Computed values

- B2NP, 2D sheet, in the unit cell of B2NAs: HSE E_vac − E_CBM 3.42 eV
- InCu2TlCl6 in R-3, #148: r²SCAN formation enthalpy -1.00 eV per atom
- Zn6AuCuIr4 in C2/m, #12, C2/m configuration: GGA-PBEsol mean atomic volume 13.5 Å³/atom
- CsAg2TlSe2 in P-3m1: GGA-PBEsol softest optical mode frequency at q = 0 (negative if unstable) 42.16 1/cm
- Co7PtNi2 in P3m1: MACE-MPA-0 (machine-learned potential) mean atomic volume 11.6 Å³/atom
- CuCrS2 in R3m: GGA-PBEsol net magnetic moment μ 0.75 μ_B/atom
- Cu2ZnGeS4 in Ama2: HSE calculated direct band gap 1.580 eV; vs measured: Cu2ZnGeS4 (Pmn21): smallest direct gap 2.38 eV (300 K, electrolyte electroreflectance)
- moganite (SiO2), uniaxial strain ε = -3% along [100]: HSE calculated band gap Eg 7.88 eV; vs measured: unstrained SiO2 (amorphous, fused silica): band gap 9.0 eV (298 K)
- Te in P3121, +1.8% shear strain between [11-20] and [1-100]: PET-MAD-S 1.6+D3(BJ) (machine-learned potential) energy difference ΔE with respect to the unstrained lattice 0.428 meV per atom, shearing stress 0.178 GPa
- Al3In3P5Sb in P3m1, #156: GGA-PBEsol formation enthalpy -0.27 eV per atom
- Sn3Te4 in R-3m, #166, -0.75% (0001) biaxial strain: rVV10 mean atomic volume 33.9 Å³/atom
- In2BaO4 in R-3m, #166: r2SCAN+D4 formation enthalpy -2.10 eV per atom